Calculations on PdPt2SbTe (P21/m) (at the lattice parameters of PdPt2AsTe) with DFT (LDA) (remark: doubtful: the cells may differ in a second way, such as a distortion that only some of them made, so their differences needn't come from the stated change) yield a DOS within ~0.2 eV of EF of 0.399 states/eV per atom.

Calculations on hcp Li (P63/mmc) with DFT (LDA) yield a DOS within ~0.2 eV of EF of 0.486 states/eV per atom, a mean carrier speed at the Fermi energy of 7.763 10⁵ m/s, a Hill shear modulus of 7.70 GPa, a VRH Young's modulus of 19.88 GPa, an energy relative to bcc of -3.26 meV/atom and an isotropic Poisson ratio (VRH) of 0.291. When Li (bcc, Im-3m) is measured, the Poisson's ratio is 0.359. When Li (phase not stated) is measured, the shear modulus is 4.2 GPa (83 K, low reliability) and the Young's modulus is 11.5 GPa (83 K, low reliability).

Calculations on Ru7Rh2Ni (P3m1) (-3% biaxial strain in the (0001) plane) with DFT-PBEsol yield a DOS within ~0.2 eV of EF of 0.952 states/eV per atom, a total energy per atom referenced to zero strain of 54.61 meV/atom and an average in-plane stress (tensile positive) of -23.83 GPa.

Calculations on Co2B (I4/mcm) (-1.2% biaxial strain in the (001) plane) with DFT-r2SCAN yield a DOS within ~0.2 eV of EF of 0.437 states/eV per atom, a degree of spin polarisation around EF of -41.59 % and a largest local spin magnetic moment μ_spin of 1.419 μB. As measured, unstrained Co2B (tetragonal I4/mcm) has an ordered moment of 0.76 μB (for Co, magnetization).

With DFT-HSE06, we obtain for BaNi2Si (P63/mmc) a DOS within ~0.2 eV of EF of 0.591 states/eV per atom.

Calculations on PdPt4 (C2/m) (under 8 GPa) with OFR2 yield a DOS within ~0.2 eV of EF of 1.765 states/eV per atom.

Calculations on ordered W1.5Mo1.5Ni (P4mm) with MS-PBEl yield a DOS within ~0.2 eV of EF of 0.797 states/eV per atom.

With DFT-PBEsol, we obtain for MoAs2 (C2/m) (-2% biaxial strain in the (010) plane) a DOS within ~0.2 eV of EF of 0.356 states/eV per atom, a total energy per atom referenced to zero strain of 15.56 meV/atom and an average in-plane stress (tensile positive) of -7.567 GPa.